Computed values

[SevenNet-l3i5 (machine-learned potential)] Ca4Mg3PbGe4 (space group #215): volume = 26.7 Å³ per atom
[PET-OMat-S (machine-learned potential)] CuIr (space group P4/mmm): volume = 13.4 Å³ per atom
[DFT-PBEsol] AlIn2GaAs4 (space group #111): volume = 25.4 Å³ per atom
[SevenNet-0 (machine-learned potential)] tetragonal SrHfO3: volume = 13.9 Å³ per atom
[rev-vdW-DF2] WMoO6 (space group #38): volume = 12.7 Å³ per atom
[r2SCAN+rVV10] KCo2In9 (space group #191): volume = 23.1 Å³ per atom; vs lab value: volume 23.63 Å³/atom (293 K, diffraction)
[rVV10] Ge (space group #141): volume = 24.4 Å³ per atom; vs lab value: Ge (Fd-3m): volume 22.63 Å³/atom (298 K, diffraction)
[DFT-PBE] HfSnTe2Se2 (space group C2): volume = 38.4 Å³ per atom
[DFT-r2SCAN] Ba2HfZrO6 (space group P4/mmm): volume = 14.7 Å³ per atom
[DFT (LDA)] Te-I: volume = 31.4 Å³ per atom; vs lab value: volume 33.94 Å³/atom (diffraction)
[DFT-PBEsol] FeCo2 (space group Cmcm): volume = 10.7 Å³ per atom
[DFT-PBE] perovskite CdSnO3: volume = 12.7 Å³ per atom
[DFT-PBEsol] HfSnGeSiO8 (space group #5): volume = 19.0 Å³ per atom
[PET-OMAD-S (machine-learned potential)] HgZnSnSe3S (space group #1): volume = 26.0 Å³ per atom
[DFT-PBE] PtSn4 (space group #68): volume = 24.8 Å³ per atom; vs lab value: volume 23.39 Å³/atom (diffraction)
[DFT-PBE] MgCdS2 (space group #166): volume = 19.4 Å³ per atom